DFT results

According to r²SCAN, monoclinic BaBiO3 [C2/m, no. 12] has an a of 10.65 angstrom, a lattice parameter b of 6.156 angstrom, a unit cell dimension c of 6.214 angstrom, a crystallographic density D_x of 7.881 g/cm3, a mean NN distance of 2.261 angstrom and a cell angle beta (conventional cell) of 125.3 °. As measured, it has a = 6.182, b = 6.136, c = 8.663 Å (monoclinic distorted perovskite, ceramic, 300 K, X-ray powder diffraction, on the paper's own axes). As measured, BaBiO3 (orthorhombic) has a density of 7.88 g/cm³.
According to r²SCAN, LiYAgP2 [Pmmm, no. 47] (uniaxial strain ∥ [010]: +2%, transverse dimensions constant) has an electronic DOS in a window of about ±0.2 eV centered on the Fermi energy of 0.324 states/eV per atom.
At the MACE-MPA-0 (machine-learned potential) level, MgCuO2 [Amm2, no. 38] shows an average volume per atom of 10 Å³ per atom.
According to PET-OMat-S (machine-learned potential), RuNiAl2 [P4/mmm, no. 123] (-0.5% strain applied along the [100] axis) has a minimum optical phonon frequency ω_min at the Γ point (imaginary modes negative) of 161.6 1/cm.
At the DFT-LDA level, WVS2Se2 [P-6m2] (remark: doubtful: it includes the strain energy of another functional's geometry) shows a formation energy from the elements of -0.9 eV per atom.
According to r²SCAN, Mn3Ni3Sn2 [Pm, no. 6] (+1.2% strain applied along the [100] axis) has an electronic DOS in a window of about ±0.2 eV centered on the Fermi energy of 0.508 states/eV per atom, an electron spin polarization in an energy window around E_F of -9.40 % and a maximum local spin moment of 3.776 Bohr magnetons.
At the HSEsol level, CdMn2Te3 [P-3m1, no. 164] shows a magnetic moment of 0.0 μB per atom.
At the SevenNet-0 (machine-learned potential) level, Fe [I4/mmm, no. 139] (remark: doubtful) shows an average volume per atom of 11 Å³ per atom. In the lab, Fe (Im-3m) shows a volume of 11.76 Å³/atom (298 K, diffraction).
According to PET-OMat-S+D3(BJ) (machine-learned potential), ordered WSe1.5S0.5 [Cm, no. 8] (under biaxial strain of +3% in the (100) plane) has an average volume per atom of 20 Å³ per atom.
According to r²SCAN, ZrWTi2C4 [R-3m, no. 166] ((0001)-plane biaxial strain: +3%, cell clamped out of plane) has an electronic DOS in a window of about ±0.2 eV centered on the Fermi energy of 0.278 states/eV per atom, a total energy per atom referenced to zero strain of 38.36 meV per atom and a mean biaxial stress (tension positive) of 17.98 GPa.
At the GGA-PBE level, Ti6NbN7 [R-3m, no. 166] (uniaxial strain ∥ [0001]: -2.25%, transverse dimensions constant) shows a mean NN distance of 2.113 angstrom, a d_min(Ti–first shell) of 2.097 angstrom and a d_max from Ti to its first coordination shell of 2.115 angstrom.
According to r²SCAN, RuRh [R-3m] (remark: doubtful: it includes the strain energy of another functional's geometry) has an E − E(P2/m) of 54.52 meV per atom.